Computed values

ScY (P$\bar{6}$m2, #187), +1.5% uniaxial strain along [0001], other dimensions held by PET-MAD-S 1.6 (machine-learned potential) -> strain energy 1.708 meV/atom, applied uniaxial stress (σ > 0 for tension) 1.221 GPa
yttrium orthoaluminate (P3m1, #156) by SevenNet-l3i5 (machine-learned potential) -> E$_{form}$ -3.0 eV atom⁻¹ [experimental value: YAlO3 (perovskite, Pnma): formation enthalpy -1813.4 kJ/mol (298 K)]
HfSi$_{2}$Ti (Cmmm, #65) by PBEsol -> a 3.749 Å, lattice parameter b 4.412 Å, unit-cell edge length c 7.581 Å, density ρ 7.482 g/cm³, mean nearest-neighbor separation 2.632 Å
MoNb (P4/mmm, #123) by PBE -> ħω_p (directional average) 8.111 eV, unscreened plasma energy in the basal plane 7.974 eV, ħω_p,c 8.379 eV, ρ × λ (directional average) 6.102 10⁻¹⁶ Ω m², in-plane ρλ product 6.304 10⁻¹⁶ Ω m², ρ × λ parallel to the c axis 5.734 10⁻¹⁶ Ω m²
In$_{2}$SSe (R3m, #160) by PBE+D3(BJ) -> E$_{form}$ -0.5 eV atom⁻¹
Al$_{2}$Ge$_{2}$La (P$\bar{3}$m1, #164) by PBE -> volume 23 Å³/atom [experimental value: volume 22.43 Å³/atom (diffraction)]
NaBiZr2O6 (Pmm2) by SevenNet-l3i5 (machine-learned potential) (remark: without LO-TO splitting) -> highest optical phonon frequency at Γ 734 1/cm
Ti2TaCu6Pt3 (Pmm2) by LDA -> density ρ 12.97 g/cm³, mean nearest-neighbor separation 2.581 Å, a 3.821 Å, lattice parameter b 3.911 Å, unit-cell edge length c 10.65 Å, mean distance between the copper site and the 12 closest atoms 2.648 Å
Al$_{5}$As$_{2}$P$_{3}$ (I$\bar{4}$m2, #119) by PET-OMAD-S+D3(BJ) (machine-learned potential) -> volume 21 Å³/atom
C$_{2}$WZr (Pmm2, #25) by PBE -> average DOS within approximately ±0.2 eV of the Fermi level 0.778 states/eV per atom, avg. Fermi velocity v$_{F}$ 2.890 10⁵ m/s, Voigt–Reuss–Hill shear modulus 94.25 GPa, Young's modulus E in the Hill approximation 251.9 GPa, ν$_{H}$ 0.336, longitudinal sound speed in the polycrystalline material 6.064 km s⁻¹
MnO (R-3m), -1.5% biaxial strain in the (0001) plane by PET-OMat-S (machine-learned potential) (remark: doubtful) -> strain energy 4.162 meV/atom, average in-plane stress (σ$_{xx}$ + σ$_{yy}$)/2 (tensile > 0) -3.975 GPa
Ge$_{4}$SiSn$_{3}$ (P$\bar{4}$3m, #215) by WC -> volume 26 Å³/atom
Hf5CN4 (R-3m), -0.75% biaxial strain in the (0001) plane by LDA -> average DOS within approximately ±0.2 eV of the Fermi level 0.277 states/eV per atom, strain energy 2.377 meV/atom, average in-plane stress (σ$_{xx}$ + σ$_{yy}$)/2 (tensile > 0) -4.047 GPa
CrFeNi$_{2}$ (Pmmm, #47), +1.6% biaxial strain in the (001) plane, other dimensions held by PBE -> average DOS within approximately ±0.4 eV of the Fermi level 1.067 states/eV per atom, largest on-site spin moment 2.600 μB, strain energy 7.205 meV/atom, average in-plane stress (σ$_{xx}$ + σ$_{yy}$)/2 (tensile > 0) 6.634 GPa
Ba$_{2}$O$_{6}$TiZr (P4/mmm, #123), +1.6% uniaxial strain along [001], other dimensions held by HSE06 -> calculated smallest valence-to-conduction band gap at the same k-point 3.671 eV
LaPdCdCu (F-43m) by PBE -> volume 21 Å³/atom
Co$_{5}$Fe$_{6}$V (Cmmm, #65) by WC (remark: doubtful) -> magnetic moment 1.9 μB per atom
AsGa$_{4}$Sb$_{3}$ (P3m1, #156) by PW91 (remark: doubtful: it includes the strain energy of another functional's geometry) -> E$_{form}$ -0.2 eV atom⁻¹
Cu$_{2}$NiSn (Amm2, #38), +1.2% uniaxial strain along [010] by PBEsol -> volume 13 Å³/atom [experimental value: unstrained Cu2NiSn (Fm-3m): volume 13.26 Å³/atom (diffraction)]
InB2N3 (Cmcm) by r2SCAN+rVV10 -> volume 10 Å³/atom
MoS$_{3}$SeW (Pm, #6) by LDA (remark: doubtful: it includes the strain energy of another functional's geometry) -> E$_{form}$ -1.0 eV atom⁻¹
BrClZr (P4/nmm, #129) by PBE -> volume 23 Å³/atom
PtS$_{4}$Zr (P2/m, #10), +3% uniaxial strain along [010] by HSE03 (remark: doubtful: it includes the strain energy of another functional's geometry) -> strain energy 7.257 meV/atom
iron selenide, 2D form, -1.6% biaxial strain in its plane by PBE (remark: doubtful) -> frequency of the lowest Γ-point optical mode (negative values denote imaginary frequencies) 141.6 1/cm